Calculated properties

GGA-PBEsol run on ScIn₃N₄ (space group P3m1, No. 156) (remark: doubtful) finished: static dielectric constant ε0 = 15.0
CHGNet 0.3.0 (machine-learned potential) run on LiGaO₂ (lithium gallium oxide) (space group I4₁/amd, No. 141) finished: atomic volume = 9.1 Å3/atom [experimental value: LiGaO2 (Pna21): volume 10.75 Å³/atom (diffraction)]